First-principles data

Crystal	Space group	System	lab value	Functional	Remark	Result
ThIr₂Si₂	P4/nmm	biaxial ε_∥ = +1.5%, (001) plane	-	SevenNet-0 (machine-learned potential)	-	elastic strain energy 3.925 meV atom⁻¹; average of the two in-plane principal stresses (tension taken as positive) 2.291 GPa
SnSi₅C₃Ge₃	P3m1	-	-	PBEsol+D3(BJ)	-	N(E) within ~0.4 eV of E_F 0.135 states/eV per atom
In₂CO	P3m1	-	-	PBE	-	minimum optical phonon frequency ω_min at the Γ point (imaginary modes negative) 75.73 cm⁻¹
lanthanum scandate	C2/m	-1.5% biaxial strain parallel to (100), zero out-of-plane strain	-	r2SCAN	-	electron band mass 1.02 m0
HfZrW2Re2	Imm2	-	-	SevenNet-0 (machine-learned potential)	-	V/N 18.1 Å^3/atom
In₂PAs	P4̄m2	-	-	HSE06	-	computed E_gap 0.69 eV
KLaTi₂O₆	I4̄2m	-	-	MACE-MPA-0 (machine-learned potential)	-	minimum optical phonon frequency ω_min at the Γ point (imaginary modes negative) -108.5 cm⁻¹
Pd₃Ni₅	P2/m	[100]–[010] shear strain: +1.5%	-	PBEsol	-	avg. NN distance r_NN 2.511 Å; shortest Ni nearest-neighbour distance 2.482 Å; distance from Ni to its farthest first-shell neighbor 2.723 Å
RuPt3GeSi3	Pm	-	-	PBE	-	V/N 15.3 Å^3/atom
Hf2RuNiSi2	R-3m	at 6 GPa	-	PBEsol	-	N(E) within ~0.2 eV of E_F 0.275 states/eV per atom
TaVS₅	P2/m	at 2 gigapascals	-	PBEsol	-	lattice parameter a 4.565 Å; unit-cell edge length b 4.042 Å; c 14.66 Å; theoretical density 4.819 g/cm^3; avg. NN distance r_NN 2.283 Å; shortest V nearest-neighbour distance 2.184 Å
Gd4Ni2Sn5	C2/m	-	-	PBE+U	-	V/N 24.1 Å^3/atom
hexagonal-diamond Ge	P63/mmc	-2.25% uniaxial strain along [11-20]	unstrained Ge (4-layer polytype, P63/mmc): highest zone-centre phonon 299 cm⁻¹ (powder, Raman)	PBEsol	without LO-TO splitting	highest optical phonon frequency at Γ 294 cm⁻¹
CsRbMnH6	F-43m	on the lattice of CsKMnH6	-	PBE	-	net spin moment 0.33 μB/atom
IGZO	Imma	initial space group Imma (variant 1)	-	MACE-MPA-0 (machine-learned potential)	-	V/N 12.0 Å^3/atom
Ba₂ZrTaO₆	P4/mmm	-	-	r2SCAN	-	E_form -3.40 eV/atom
TaNbRu6	P4/mmm	+1.6% biaxial strain in the (001) plane, other dimensions held	-	PBE	-	computed E_gap 0.00 eV
Ca₃AsBi	Pm3̄m	-	-	PBEsol	-	computed E_gap 0.00 eV
oP10-iron tetraboride	-	at 10 gigapascals	FeB4 (Pnnm) at ambient pressure: band gap 0 eV (a metal, no gap)	RPBE	-	computed E_gap 0.00 eV
Ca2ScNbO6	Pmm2	-	-	PBEsol	-	E_form -3.11 eV/atom
HfTiN₂	P4/mmm	+1.6% axial strain along [110] at fixed cross-section	-	PET-OMat-S (machine-learned potential)	without LO-TO splitting	highest optical phonon frequency at Γ 537 cm⁻¹
NaYZr₂O₆	Amm2	at 1.5 gigapascals	-	HSE06@PBE	-	computed minimum direct band gap 5.389 eV
PbSiN₂	P6̄m2	-	-	rev-vdW-DF2	-	lattice parameter a 3.549 Å; c 6.003 Å; theoretical density 6.679 g/cm^3; avg. NN distance r_NN 2.049 Å
NbTi₂MoS₈	P6̄m2	-0.8% strain applied along the [112̄0] axis	-	GFN1-xTB (tight binding)	-	V/N 16.8 Å^3/atom
LaCrTeO6	P312	-	-	PBEsol	-	max. atomic spin moment m_s 2.689 μB; total-energy difference E − E(ordered P3̄1c) -0.267 meV atom⁻¹
Li₂MnCoAs₂	P4̄m2	+2.4% biaxial strain parallel to (001), zero out-of-plane strain	-	PBEsol	doubtful	N(E) within ~0.2 eV of E_F 0.580 states/eV per atom; spin polarisation near the Fermi level 1.22 %; max. atomic spin moment m_s 2.527 μB
ScInAlN3	P3m1	+1.5% uniaxial strain along [11-20]	-	MACE-MPA-0 (machine-learned potential)	-	V/N 11.1 Å^3/atom
PbFe₂ZrO₆	R3	+2% strain applied along the [0001] axis	-	PBE	-	lattice parameter a 5.434 Å; c 14.59 Å; theoretical density 6.758 g/cm^3; avg. NN distance r_NN 2.028 Å; shortest Fe nearest-neighbour distance 1.927 Å; distance from Fe to its farthest first-shell neighbor 2.182 Å
lead sulfide	P6₃mc	-	PbS (Fm-3m): band gap 0.4 eV (bulk)	LDA	-	computed E_gap 0.00 eV
W₄S₅Se₃	P3m1	-	-	GFN1-xTB (tight binding)	-	electron band mass 0.95 m0
K₂AgI₃	P3̄m1	-	-	PET-MAD-S 1.6 (machine-learned potential)	-	minimum optical phonon frequency ω_min at the Γ point (imaginary modes negative) 28.26 cm⁻¹
In₇AlAs₈	Pmm2	biaxial ε_∥ = +4.5%, (001) plane	-	WC	-	elastic strain energy 23.34 meV atom⁻¹; average of the two in-plane principal stresses (tension taken as positive) 2.885 GPa